First-principles data

compound; symmetry; case; method; result; expt.
trigonal AgF6LuPb; P312; -; HSE06; theoretical bandgap 5.17 eV; -
rhombohedral AgS2Sc; R3m; nonmagnetic calculation; r2SCAN; formation energy per atom -1.41 eV atom⁻¹; -
monoclinic LiNiO2; P2_1/c; -; HSE06; formation energy per atom -1.52 eV atom⁻¹; LiNiO2 (R-3m): formation enthalpy -593.2 kJ/mol (powder, 298 K, high-temperature oxide melt drop solution calorimetry)
orthorhombic CdCl2Hg2Se2; Ibam; nonmagnetic calculation; PBE; cell volume per atom 31.0 Å³ per atom; -
hexagonal K2O4S; P6_3mc; -; HSE06; theoretical bandgap 6.60 eV; -
NiRhAl4; Pmn21; -; r2SCAN; cell volume per atom 13.7 Å³ per atom; -
Li3Ga; Pmma; -; r2SCAN; cell volume per atom 16.8 Å³ per atom; -
tetragonal Cu3LiO3; P4/mmm; -; r2SCAN; "maximum local magnetic moment 0.52 Bohr magnetons; net magnetization 0.00 T; magnitude of the spin polarisation P at the Fermi energy 0.0 %; energy by which FM order is favored over the best competing order -90 meV per magnetic atom"; -